Calculated properties

GGA-PBEsol run on InGa2B2As5 [R3m] (remark: without LO-TO splitting) finished: highest phonon wavenumber at q = 0 (without LO–TO splitting) = 622 cm⁻¹
SOGGA run on Li2AgZn [P4/mmm], under 6 GPa (remark: without LO-TO splitting) finished: highest phonon wavenumber at q = 0 (without LO–TO splitting) = 468 cm⁻¹
GGA-PBEsol run on Sc2SbTe [R3m] (remark: without LO-TO splitting) finished: highest phonon wavenumber at q = 0 (without LO–TO splitting) = 230 cm⁻¹
PET-OMAD-S (machine-learned potential) run on TiIrCu [Cmcm], under 7.5 GPa (remark: without LO-TO splitting) finished: highest phonon wavenumber at q = 0 (without LO–TO splitting) = 296 cm⁻¹
PET-OMat-S (machine-learned potential) run on RbCsHgTe [F-43m] (remark: without LO-TO splitting) finished: highest phonon wavenumber at q = 0 (without LO–TO splitting) = 66 cm⁻¹
PET-MAD-S 1.6 (machine-learned potential) run on TiNb2Mo3 [Amm2] (remark: without LO-TO splitting) finished: highest phonon wavenumber at q = 0 (without LO–TO splitting) = 248 cm⁻¹
SevenNet-0 (machine-learned potential) run on ScSbSe [P4/nmm] (remark: without LO-TO splitting) finished: highest phonon wavenumber at q = 0 (without LO–TO splitting) = 188 cm⁻¹
PET-MAD-S 1.6 (machine-learned potential) run on CaLa2SbN [P4/mmm] (remark: without LO-TO splitting) finished: highest phonon wavenumber at q = 0 (without LO–TO splitting) = 337 cm⁻¹
PET-OMat-S (machine-learned potential) run on Nb2MoZn [P4/mmm] (remark: without LO-TO splitting) finished: highest phonon wavenumber at q = 0 (without LO–TO splitting) = 238 cm⁻¹
r²SCAN run on TiRu4Pt [F-43m], with the lattice vectors of TiCo4Pt (remark: without LO-TO splitting) finished: highest phonon wavenumber at q = 0 (without LO–TO splitting) = 499 cm⁻¹
PET-OMat-S+D3(BJ) (machine-learned potential) run on InN [F-43m], +1.6% biaxial (001) strain at constant perpendicular cell length (remark: without LO-TO splitting) finished: highest phonon wavenumber at q = 0 (without LO–TO splitting) = 428 cm⁻¹ [experiment: InN (F-43m): highest zone-centre phonon = 457 cm⁻¹ (film, Raman scattering)]
HSE run on MgRuGa [Pmmm], +2.4% (100) biaxial strain (remark: without LO-TO splitting) finished: highest phonon wavenumber at q = 0 (without LO–TO splitting) = 291 cm⁻¹